Q: What does HSE06 give for alpha-LiZnPO$_4$?
A: The cell volume per atom is 12 Å3/atom.
Experimentally, LiZnPO4 (Cc) has a volume of 12.02 Å³/atom (diffraction).

Task: estimate the optB86b-vdW result for monoclinic WO2 (P21/c).
Answer: cell volume per atom 11 Å3/atom
Measurements on it find a volume of 11.09 Å³/atom (diffraction).

Q: What does BLYP give for RbSn$_2$Br$_5$ (I4/mcm)?
A: The cell volume per atom is 40 Å3/atom.

Task: estimate the MS2 result for YbAgGe (P-62m).
Answer: cell volume per atom 20 Å3/atom
Measurements on it find a volume of 19.81 Å³/atom (diffraction).

Task: estimate the HSE06+D3 result for GdIn$_3$ (Pm-3m).
Answer: cell volume per atom 23 Å3/atom

Task: estimate the rev-vdW-DF2 result for Pt$_5$Se$_4$ (P2$_1$/c).
Answer: cell volume per atom 19 Å3/atom
As measured, it has a volume of 18.35 Å³/atom (diffraction).

Q: What does SCAN give for fcc PdH?
A: The cell volume per atom is 9 Å3/atom.
In the lab, it shows a volume of 8.52 Å³/atom (diffraction).

Task: estimate the AM05 result for hexagonal InN.
Answer: cell volume per atom 15 Å3/atom
As measured, InN (P63mc) has a volume of 15.39 Å³/atom (diffraction).

Task: estimate the PBEsol result for rutile NiF$_2$ (P4$_2$/mnm).
Answer: cell volume per atom 11 Å3/atom
In the lab, it shows a volume of 11.11 Å³/atom (diffraction).

Task: estimate the PBE+D3 result for UN (Fm-3m).
Answer: cell volume per atom 14 Å3/atom
Measurements on it find a volume of 14.56 Å³/atom (diffraction).

Task: estimate the PBEsol result for Cu$_3$N (Pm-3m).
Answer: cell volume per atom 13 Å3/atom
When it is measured, the volume is 13.87 Å³/atom (diffraction).

Q: What does HSE06+D3 give for Pd(IO3)2 (Pbca)?
A: The cell volume per atom is 14 Å3/atom.
Experiment gives it a volume of 14.76 Å³/atom (293 K, diffraction).

Task: estimate the PBEsol result for Li$_2$MoO$_3$(TeO$_3$) (P2$_1$/c).
Answer: cell volume per atom 12 Å3/atom
In experiments on it, the volume is 12.17 Å³/atom (293 K, diffraction).

Q: What does revPBE give for ZrPt (Cmcm)?
A: The cell volume per atom is 20 Å3/atom.
When ZrPt (Pm-3m) is measured, the volume is 18.13 Å³/atom (diffraction).

Q: What does MS2 give for Tl6SI4 (P4/mnc)?
A: The cell volume per atom is 37 Å3/atom.
Experiment gives Tl6SI4 (P4/mnc) a volume of 36.69 Å³/atom (293 K, diffraction).

Q: What does vdW-DF3-opt2 give for β-NaFeO2-type ZnGeN$_2$?
A: The cell volume per atom is 11 Å3/atom.
In experiments on it, the volume is 11.40 Å³/atom (diffraction).